Calculated properties

Calculations on a neutral Hg vacancy in MgHgTe2 [R3m] with r2SCAN+rVV10 yield a vacancy-induced change in total magnetic moment of 0.00 μB.
With r²SCAN, we obtain for the (31-1) facet of monoclinic In2Ti5 [#12] a surface energy of 1.6 J m⁻².
With the study of adsorption in HSE06 (starting from r2SCAN's structures), we obtain for the (110) surface of Cu2C3S3 [P-1] an Ead of H using HSE06 of -0.362 eV.
With PBEsol ΔSCF, scaled to measurement, we obtain for monoclinic ZrY2O5 [#15] (remark: in a strongly distorted host) an est. first 4f-to-5d transition energy of Ce(III) in absorption of 3.04 eV.